Calculated properties

TPSS run on AlCu [Pmmn, No. 59] finished: calculated bandgap energy = 0.00 eV [experiment: AlCu (C2/m): band gap 0 eV (metallic, no gap)]
HSE06@PBE run on NiAs-type MgTe finished: calculated bandgap energy = 1.51 eV [experiment: MgTe (F-43m): band gap 3.5 eV (quoted in the Experimental column of Table 1)]